Calculated properties

MoPtS4 (space group No. 10), at 2 GPa / rev-vdW-DF2 / longest Mo–neighbour distance in the first coordination sphere 2.427 angstrom / change in cell volume -4.120 %
ZnSnN2 (zinc tin nitride) (space group No. 160), +2% (0001) biaxial strain, out-of-plane dimension fixed / r²SCAN / elastic strain energy 11.96 meV atom⁻¹ / ⟨σ∥⟩ (tension positive) 6.897 GPa
TiHfY2O7 (space group No. 8) / PW91 / hole effective mass (harmonic mean over directions) 1.563 m₀
CdSe (cadmium selenide) (space group No. 225) / PW91 / Fermi velocity averaged over the Fermi surface 4.151 10⁵ m/s
InGaPAs (space group I212121), -0.5% uniaxial strain along [010] / SevenNet-0 (machine-learned potential) / elastic strain energy 0.108 meV atom⁻¹ / uniaxial stress (+ tensile, − compressive) -0.278 GPa
Ti4CN3 (space group No. 12), +2.4% (001) biaxial strain, out-of-plane dimension fixed / LDA / density of states N(E) averaged over approximately EF ± 0.2 eV 0.377 states/eV per atom
β-quartz silica, -3.6% [1-100] uniaxial strain / PW91 / computed bandgap energy 5.83 eV [experimental value: unstrained SiO2 (phase not stated): band gap = 9.0 eV (indirect)]
GaMn3 (space group No. 223) / PET-OMat-S (machine-learned potential) (remark: without LO-TO splitting) / highest-frequency Γ mode without LO–TO splitting 302 1/cm
Mn2VP12 (space group No. 15) / PBE / formation enthalpy -0.37 eV per atom
MnC2O6 (space group No. 14), biaxial ε∥ = +1.2%, (001) plane / r2SCAN+D3(BJ) / magnetic moment 0.33 μ_B/atom
hexagonal cadmium telluride, biaxial ε∥ = -2%, (0001) plane / PBE / computed direct band gap 0.603 eV [experimental value: CdTe (P63mc): band gap = 1.47 eV (film, UV-Vis absorption)]
K2Au2I3Cl3 (space group Fmm2) / SevenNet-0 (machine-learned potential) / volume per atom 37.1 Å³/atom
ordered Ge0.25Si0.75O2 (space group No. 12), +1% (100) biaxial strain, out-of-plane dimension fixed / HSE06@PBE / computed bandgap energy 5.60 eV
ScTaO4 (scandium tantalate) (space group No. 4) / LDA (remark: doubtful: it includes the strain energy of another functional's geometry) / formation enthalpy -3.60 eV per atom
Co2Ta (space group No. 227) / PBEsol / magnetic moment 0.21 μ_B/atom
HfNb3O8 (space group R-3m) / PBEsol / density of states N(E) averaged over approximately EF ± 0.4 eV 0.559 states/eV per atom
GeTiO4 (space group No. 65) / r2SCAN0 / computed direct band gap 3.921 eV
Sb2Te3 (antimony telluride), nanosheet, in-plane strain: +2%, biaxial / LDA / electron affinity χ 4.78 eV
InB5P6 (space group No. 38) / PBE (remark: doubtful: it includes the strain energy of another functional's geometry) / formation enthalpy 0.28 eV per atom
PdCs2I2F4 (space group No. 12) / PBEsol (remark: doubtful) / me* 0.19 m₀
PdWGe (space group No. 189) / BLYP (remark: doubtful: it includes the strain energy of another functional's geometry) / formation enthalpy 0.34 eV per atom
Sn2CGe (space group No. 160), biaxial ε∥ = +2.25%, (0001) plane / MACE-MPA-0 (machine-learned potential) / elastic strain energy 7.166 meV atom⁻¹ / ⟨σ∥⟩ (tension positive) 2.279 GPa
PdTeSe (space group P3m1), +3% biaxial strain in the (0001) plane / PBE+D2 / density of states N(E) averaged over approximately EF ± 0.2 eV 0.453 states/eV per atom
rhombohedral perovskite potassium niobate, -1% [0001] uniaxial strain / PBE / volume per atom 13.3 Å³/atom [experimental value: unstrained KNbO3 (P4mm): volume = 12.98 Å³/atom (diffraction)]